DFT results

Compound  Symmetry  System  measured  Method  Remark  Result
CsLi2TlBr4  P-4m2  -  -  r2SCAN  -  cell volume per atom 30.5 Å³/atom
BaPt  P63/mmc  -  -  r2SCAN  -  solar-weighted absorptance of a planar surface 59 %; plasmonic FOM (−Re ε/Im ε) at 633 nm 0.00; R at 633 nm 32 %; luminous transmittance in daylight (10 nm film) 54 %
TlGaSe2  I4/mcm  -  -  HSE06  -  theoretical minimum direct energy gap 1.03 eV
AlSnO(BO3)  Pnma  -  band gap 3.73 eV (powder, UV/Vis diffuse reflectance)  HSE06  -  theoretical E_gap 3.66 eV
Rb2AgSbCl6  I4/m  -  -  r2SCAN+rVV10  -  cell volume per atom 28.7 Å³/atom
Na2PdBr4  C2/m  -  -  r2SCAN+rVV10  -  formation enthalpy -1.17 eV atom⁻¹
zircon-type LuPO4  I41/amd  gap: HSE06, wavelength: 589, thickness: 500  -  r2SCAN with independent particles and HSE06's gap, at 589 nm  -  refractive index n at 589 nm (below the direct band gap) 1.78; Δn at 589 nm (for hν < direct Eg) 0.068
NbTcO6  P1  -  -  HSE06  -  theoretical minimum direct energy gap 2.39 eV
Ta2MoH2  C2/m  -  -  PBEsol  -  D_calc 13.77 g/cm^3; total density of states (TDOS) at EF 0.27 per eV per atom
RaAcPt2  Pmn21  -  -  r2SCAN  -  D_calc 11.76 g/cm^3; E_hull (compound itself excluded from the hull) 33 meV/atom; energy of cohesion 5.07 eV atom⁻¹; total density of states (TDOS) at EF 0.53 per eV per atom
LiScO2  I41/amd  -  -  r2SCAN  without LO-TO splitting  maximum zone-center phonon frequency (no LO-TO splitting) 524 1/cm
Cs2LiRhCl6  Fm-3m  -  -  r2SCAN+rVV10  -  cell volume per atom 25.0 Å³/atom
PdPtAuH  I4mm  -  -  PBEsol  -  logarithmically averaged phonon energy ħω_log 18.5 meV; twice the first moment of the Eliashberg function α²F(ω) 358 meV²
LaH  R-3m  -  -  r2SCAN+rVV10  -  net spin moment 0.33 μB per atom
AgHgSBr  Pmma  -  -  r2SCAN+rVV10  -  net spin moment 0.00 μB per atom
NaBi3S2  P-3m1  -  -  r2SCAN  -  formation enthalpy -0.43 eV atom⁻¹